DFT results

Sn3SiC4 (space group #215), biaxially strained by -1.6% in the (001) plane / DFT (LDA) (remark: without LO-TO splitting) / highest optical phonon frequency at Γ 724 cm-1
CuS (space group #186) / DFT (r2SCAN) / volume per atom 17.2 Å^3/atom [measured: CuS (P63/mmc): volume = 16.82 Å³/atom (55 K, diffraction)]
Ti (space group #229) / revPBE / density of electronic states g(E) within roughly 0.2 eV on either side of the Fermi level 2.396 states/eV per atom / average v_F 2.863 10⁵ m/s
Ni3Cu3Al2 (space group #25) / DFT (PBEsol) / density of electronic states g(E) within roughly 0.2 eV on either side of the Fermi level 0.485 states/eV per atom
Si3P4 (space group #176), at a pressure of 2 GPa / DFT (PBE) / relative volume change -2.501 %
MnCoS (space group #216) / PET-OMat-S (machine-learned potential) / volume per atom 13.5 Å^3/atom
ZrV2N3 (space group I4/mmm), on the lattice of ZrTi2N3 / LAK / density of electronic states g(E) within roughly 0.2 eV on either side of the Fermi level 0.654 states/eV per atom
TaNbP2 (space group #44), biaxially strained by +0.5% in the (001) plane / SevenNet-l3i5 (machine-learned potential) / volume per atom 16.1 Å^3/atom
Si3Sn (space group #115) / DFT (PBE) / Debye temperature (elastic) 417.6 K
Ti4VC5 (space group #166) / DFT (PBE) / ρ_calc 5.065 g/cm^3 / ⟨d_NN⟩ 2.141 angstrom / unit-cell edge length a 3.038 angstrom / lattice parameter c 37.23 angstrom / ⟨d_NN⟩ (V site, 6-fold coordination) 2.109 angstrom
In6P5As (space group #21), +2.4% equibiaxial strain in (001), other strain components zero / DFT (LDA) / calculated band-gap energy 0.00 eV
HfZr3O8 (space group P-4m2) / DFT (PBE) / unit-cell edge length a 3.610 angstrom / lattice parameter c 10.51 angstrom / ρ_calc 7.034 g/cm^3 / ⟨d_NN⟩ 2.074 angstrom / shortest Hf–X distance (X in the first shell) 2.074 angstrom / largest Hf–ligand distance in the first coordination shell 2.074 angstrom